{"compound": "SrMnSb2", "space_group": "P4/nmm", "method": "DFT (LDA)", "largest local spin magnetic moment μ_spin [μ_B]": 3.546, "measured": "SrMnSb2 (orthorhombic Pnma): ordered moment = 3.8 μB (for Mn, neutron diffraction)"}
{"compound": "VCdI₄", "space_group": "C2/m, monoclinic", "method": "rev-vdW-DF2", "remark": "doubtful: the gap is so narrow that the bands may be inverted", "conduction-band effective mass [mₑ]": 0.44}
{"compound": "Ba₃SrNi₄O₈", "space_group": "Imm2, orthorhombic", "system": "uniaxial [001] strain of +1%", "method": "DFT (r2SCAN)", "E_strain [meV atom⁻¹]": 0.552, "uniaxial stress (tension positive) [GPa]": 1.268}
{"compound": "Nb₂SbO₇F", "space_group": "Cmmm, orthorhombic", "method": "DFT (r2SCAN)", "calculated band-gap energy [eV]": 2.05}
{"compound": "Re₂Ti₂S₃Te₅", "space_group": "P3m1, trigonal", "method": "rVV10", "formation enthalpy [eV/atom]": -0.36}
{"compound": "nickel tungstate", "space_group": "P2/c, monoclinic", "system": "-1% (010) biaxial strain", "method": "hybrid DFT (HSE06)", "net magnetization [μ_B/atom]": 0.33}
{"compound": "Au2SnSb2", "space_group": "R-3m", "system": "+1.5% biaxial strain in the (0001) plane", "method": "DFT (LDA)", "volume [Å³/atom]": 23.1}
{"compound": "CaYCu₄", "space_group": "F-43m, cubic", "method": "PET-MAD-S 1.6 (machine-learned potential)", "volume [Å³/atom]": 16.9}
{"compound": "CBr₄N₂S₃", "space_group": "Pna2₁, orthorhombic", "system": "under 3 GPa pressure", "method": "DFT (LDA)", "harmonic mean of the directional hole effective masses [mₑ]": 2.108}
{"compound": "Pb3HgS4", "space_group": "P-43m", "method": "DFT-PBEsol", "volume [Å³/atom]": 32.3}
{"compound": "TlGaO₂", "space_group": "Ima2, orthorhombic", "method": "HSE06+BSE", "refractive index n at 589 nm with electron-hole interaction": 2.609}
{"compound": "C4HN5", "space_group": "P21/c", "method": "rVV10", "volume [Å³/atom]": 12.2, "measured": "volume = 12.52 Å³/atom (110 K, diffraction)"}
{"compound": "Sc₆Bi₂P", "space_group": "P-62m, hexagonal", "method": "SCAN+rVV10", "calculated band-gap energy [eV]": 0.00}
{"compound": "La₄CuO₇", "space_group": "C2/m, monoclinic", "method": "DFT (r2SCAN)", "lattice parameter a [angstrom]": 13.34, "lattice constant b [angstrom]": 4.050, "c-axis lattice parameter [angstrom]": 9.204, "density [g/cm3]": 6.684, "mean nearest-neighbor separation [angstrom]": 2.200, "∠(a, c) of the conventional cell [°]": 133.1}
{"compound": "HgMg₅Se₄Te₂", "space_group": "P3m1, trigonal", "method": "hybrid DFT (HSE06)", "calculated band-gap energy [eV]": 1.39}
{"compound": "VAu", "space_group": "P2₁/m, monoclinic", "method": "DFT (LDA)", "remark": "doubtful", "⟨vF⟩ [10⁵ m/s]": 3.151}